DFT results

compound, symmetry, functional, mean atomic volume [Å³/atom], experiment
Ac2UNpO8, P-1, r²SCAN, 15, -
Pb2Cs2TeSe2, #12, r2SCAN+rVV10, 39, -
AgCs4Sb2Cl12, #166, r2SCAN+rVV10, 30, -
CaY2Zn2, P4/mbm, r²SCAN, 26, -
ZnSbO2Br, P21/m, r2SCAN+rVV10, 19, -
Ca2MoO4F, C2/m, r2SCAN+U, 12, -
Au3AlBi2, Pm, r²SCAN, 22, -
In3AuAgPdY3, #174, r²SCAN, 22, -
TiTaC, C2/m, r²SCAN, 13, -
Ca2Ru3RhSi4, P-4m2, r²SCAN, 17, -
Sc2Cu2Ga, P4/mbm, r²SCAN, 17, -
AgCs2Cl5, #107, r2SCAN+rVV10, 32, -
RbSb4F13, I4/m, r2SCAN+rVV10, 16, volume = 16.92 Å³/atom (diffraction)
NpAgBa2S5, #36, r2SCAN+rVV10, 26, -
BaCaAu2, P4/mmm, r²SCAN, 27, -
Ga2SnF8, P-3m1, r²SCAN, 14, -